{"compound": "wurtzite magnesium telluride", "method": "DFT (PBE)", "calculated band gap [eV]": 2.37, "experiment": "band gap = 3.49 eV (β, wurtzite, direct)"}
{"compound": "orthorhombic Zn₃Pt₃Sb₂", "space_group": "Pmm2, No. 25", "method": "r2SCAN meta-GGA", "remark": "doubtful: it includes the strain energy of another functional's geometry", "formation energy [eV/atom]": -0.19}
{"compound": "PtCoO2", "space_group": "R-3m", "method": "DFT (PBEsol)", "lattice constant a [Å]": 2.806, "lattice constant c [Å]": 17.73, "density [g/cm³]": 11.79, "mean distance to the nearest neighbour [Å]": 1.912, "shortest distance from Pt to its first shell of neighbours [Å]": 1.990, "longest distance from Pt to its first shell of neighbours [Å]": 1.990, "experiment": "a = 2.823, c = 17.808 Å (delafossite, hexagonal setting, powder XRD)"}
{"compound": "monoclinic tungsten diphosphide", "space_group": "C2/m, No. 12", "method": "SCAN", "calculated band gap [eV]": 0.00, "experiment": "WP2 (Cmc21): band gap = 0 eV (a metal, no gap)"}